rock-salt CsF, +1.6% uniaxial strain along [001]
functional: WC
atomic volume: 27 Å³ per atom
experiment: unstrained CsF (Fm-3m): volume 27.11 Å³/atom (diffraction)